{"formula": "cristobalite-like germanium diselenide", "sg": "No. 122", "xc": "rev-vdW-DF2", "V/N [A^3/atom]": 27.0}
{"formula": "orthorhombic MnNiGe", "sg": "Pnma", "case": "+2.4% uniaxial strain along [010]", "xc": "GGA-PBE", "V/N [A^3/atom]": 13.1}
{"formula": "LaAgOSe", "sg": "P3m1", "xc": "r2SCAN+D3(BJ)-ATM", "V/N [A^3/atom]": 23.4}
{"formula": "Ga3 O6 Sc1", "sg": "No. 8", "case": "+2% biaxial strain in the (001) plane", "xc": "r²SCAN", "V/N [A^3/atom]": 10.9}
{"formula": "B2 MgAu", "sg": "No. 221", "xc": "r2SCAN+rVV10", "V/N [A^3/atom]": 17.3, "experiment": "volume 17.48 Å³/atom (diffraction)"}
{"formula": "Ag1 Cu1 Ni4 Sn2", "sg": "No. 166", "case": "+1.6% biaxial strain in the (0001) plane", "xc": "GGA-PBE", "V/N [A^3/atom]": 14.5}
{"formula": "Ag1 La1 Zn1", "sg": "No. 187", "case": "+1% uniaxial strain along [11-20]", "xc": "PET-MAD-S 1.6 (machine-learned potential)", "V/N [A^3/atom]": 23.5}
{"formula": "chalcopyrite silver gallium telluride", "xc": "PET-OMAD-S (machine-learned potential)", "V/N [A^3/atom]": 30.0, "experiment": "volume 29.51 Å³/atom (diffraction)"}
{"formula": "Hf1 Si4 Ti2 Zr1", "sg": "No. 6", "case": "-1.5% uniaxial strain along [010]", "xc": "PET-OMAD-S (machine-learned potential)", "V/N [A^3/atom]": 15.8}
{"formula": "InAl2BP4", "sg": "P3m1", "xc": "r²SCAN", "V/N [A^3/atom]": 19.5}
{"formula": "Cd2Nb2O7", "sg": "Fd-3m", "xc": "MACE-MPA-0 (machine-learned potential)", "V/N [A^3/atom]": 13.4, "experiment": "volume 12.67 Å³/atom (diffraction)"}
{"formula": "gamma-indium monoselenide", "sg": "No. 160", "case": "-0.8% uniaxial strain along [11-20]", "xc": "PBE+D3(BJ)", "V/N [A^3/atom]": 29.2}
{"formula": "Ti5Al2C3 MAX phase", "xc": "GGA-PBE", "V/N [A^3/atom]": 13.3}
{"formula": "B1 Cu1 O2", "sg": "No. 14", "xc": "r²SCAN", "V/N [A^3/atom]": 11.2}
{"formula": "S1 Se1 Te2 Zn4", "sg": "No. 6", "case": "at 1.5 GPa", "xc": "Stillinger-Weber (force field)", "V/N [A^3/atom]": 24.4}
{"formula": "Pb2HfTiO6", "sg": "Pmm2", "xc": "SevenNet-l3i5 (machine-learned potential)", "V/N [A^3/atom]": 13.9}
{"formula": "SiSn", "sg": "R3m", "case": "-3% biaxial strain in the (0001) plane", "xc": "GFN1-xTB (tight binding)", "V/N [A^3/atom]": 26.5}
{"formula": "PbSnSeTe", "sg": "P4/mmm", "case": "-1% uniaxial strain along [110]", "xc": "LDA", "V/N [A^3/atom]": 28.9}
{"formula": "anti-CdI2-type dititanium oxide", "case": "at 6 GPa", "xc": "GFN1-xTB (tight binding)", "V/N [A^3/atom]": 12.1}
{"formula": "B4 Co2 Fe1 Ni1", "sg": "No. 38", "xc": "PET-OMat-S (machine-learned potential)", "V/N [A^3/atom]": 7.9}
{"formula": "Ag1 Cu1 Sn8", "sg": "No. 21", "xc": "GGA-PBE", "V/N [A^3/atom]": 25.6}
{"formula": "Au2 Na2 Se1 Te1", "sg": "No. 38", "xc": "PET-OMAD-S (machine-learned potential)", "remark": "doubtful", "V/N [A^3/atom]": 24.4}
{"formula": "As1 Co1 Zr1", "sg": "No. 131", "xc": "r²SCAN", "V/N [A^3/atom]": 17.1}
{"formula": "Cd1 In1 Ni2 Zr1", "sg": "No. 65", "xc": "MACE-MPA-0 (machine-learned potential)", "remark": "doubtful: it relaxed to a cell whose proportions differ from the given one's by over 8%", "V/N [A^3/atom]": 17.5}